When HfN2Zr [P4/mmm, No. 123] (uniaxial strain ∥ [100]: -2%) is calculated with r²SCAN, the volume per atom is 11.7 Å^3/atom. We ran PET-OMAD-S (machine-learned potential) on Al5As7B2 [R3m, No. 160] and found that its volume per atom is 20.3 Å^3/atom. When CuLiSn2 [P-3m1, No. 164] is calculated with GGA-PBEsol, the volume per atom is 20.9 Å^3/atom. We ran GGA-PBEsol on Hf2MgO5 [Cmcm, No. 63] (pressure: 2.5 GPa) and found that its volume per atom is 12.9 Å^3/atom. When rubidium pertechnetate (RbTcO4) [I41/a, No. 88] (pressure: 3 GPa) is calculated with r²SCAN, the volume per atom is 16.9 Å^3/atom. Measurements on RbTcO4 (I41/a) at ambient pressure find a volume of 18.70 Å³/atom (diffraction). We ran MACE-MPA-0+D3(BJ) (machine-learned potential) on BaHf2O6Sr [R3m, No. 160] (remark: doubtful) and found that its volume per atom is 14.3 Å^3/atom. We ran PET-OMAD-S (machine-learned potential) on cubic rubidium trifluorozincate and found that its volume per atom is 13.9 Å^3/atom. Experimentally, RbZnF3 (P63/mmc) has a volume of 14.50 Å³/atom (diffraction). When cesium strontium trifluoride (CsSrF3) [R-3c, No. 167] is calculated with LAK, the volume per atom is 21.5 Å^3/atom. We ran DFT-LDA on Br3Mg2PbSb [P4/mmm, No. 123] and found that its volume per atom is 28.3 Å^3/atom. When Rb2Pd3Se4 [Fddd] (-1.5% biaxial strain in the (001) plane) is calculated with GGA-PBEsol, the volume per atom is 25.9 Å^3/atom. When lutetium nickel borocarbide (LuNi2B2C) [I4/mmm, No. 139] (uniaxial strain ∥ [110]: +0.75%) is calculated with MACE-MPA-0 (machine-learned potential), the volume per atom is 10.6 Å^3/atom. When AlC2V [P3m1, No. 156] (-2% (0001) biaxial strain) is calculated with GGA-PBEsol, the volume per atom is 10.2 Å^3/atom. We ran GGA-PBE on SrZrO2Te [P4/mmm] and found that its volume per atom is 21.8 Å^3/atom. We ran BLYP on In3Sn [Cm, No. 8] and found that its volume per atom is 35.1 Å^3/atom. We ran PET-OMat-S (machine-learned potential) on Ge3Se4Sn [C2/m, No. 12] and found that its volume per atom is 24.1 Å^3/atom. We ran PBE+SOC on cesium trifluorostannate (CsSnF3) [Pm-3m, No. 221] and found that its volume per atom is 22.2 Å^3/atom. Experimentally, CsSnF3 (P21/c) has a volume of 22.72 Å³/atom (296 K, diffraction). When ScSn2BiO6 [Imm2] (-4.5% biaxial strain in the (001) plane) is calculated with PET-OMat-S+D3(BJ) (machine-learned potential), the volume per atom is 14.6 Å^3/atom. When GeSc4Te7 [P-3m1] is calculated with rVV10, the volume per atom is 30.3 Å^3/atom. We ran MACE-MPA-0 (machine-learned potential) on ZnTe [F-43m] (-1.5% uniaxial strain along [110]) and found that its volume per atom is 29.7 Å^3/atom. Experiment gives unstrained ZnTe (F-43m) a volume of 28.08 Å³/atom (diffraction). We ran PET-OMat-S (machine-learned potential) on InN2Y [P4/mmm, No. 123] (-2% (001) biaxial strain) and found that its volume per atom is 13.7 Å^3/atom. When wurtzite GaP [P63mc] is calculated with GGA-PBE, the volume per atom is 20.9 Å^3/atom. Experiment gives GaP (F-43m) a volume of 20.24 Å³/atom (diffraction). When CoIrNi2Si4 [Pm, No. 6] is calculated with GGA-PBE, the volume per atom is 12.7 Å^3/atom. We ran PET-MAD-S 1.6 (machine-learned potential) on SnGe3Te4 [C2/m] (-0.8% uniaxial strain along [001]) and found that its volume per atom is 28.0 Å^3/atom. We ran Stillinger-Weber (force field) on S3SeZn4 [P3m1, No. 156] (pressure: 3 GPa) and found that its volume per atom is 20.0 Å^3/atom. When Ba2HfSe6Ti [P-3m1, No. 164] (uniaxial strain ∥ [0001]: +3%) is calculated with GGA-PBEsol, the volume per atom is 26.5 Å^3/atom. When Se2Te2TiW [P3m1, No. 156] is calculated with PBE+D3(BJ), the volume per atom is 22.7 Å^3/atom. We ran GGA-PBEsol on rock-salt InN [Fm-3m] and found that its volume per atom is 12.5 Å^3/atom. When InN (P63mc) is measured, the volume is 15.39 Å³/atom (diffraction). We ran PBE+U on MnO10P2Ti2 [Fdd2, No. 43] and found that its volume per atom is 11.4 Å^3/atom. When CoNi3Si8 [R-3m, No. 166] (uniaxial strain ∥ [100]: +1%) is calculated with DFT-LDA, the volume per atom is 12.7 Å^3/atom. When LaCoAl2 [Cmmm] is calculated with PET-OMat-S (machine-learned potential), the volume per atom is 20.3 Å^3/atom. We ran MACE-MPA-0 (machine-learned potential) on HfO8Ti2Zr [I-4, No. 82] (-1.2% (001) biaxial strain) and found that its volume per atom is 10.9 Å^3/atom. We ran DFT-LDA on ScTaTi6 [P-6m2, No. 187] and found that its volume per atom is 16.9 Å^3/atom.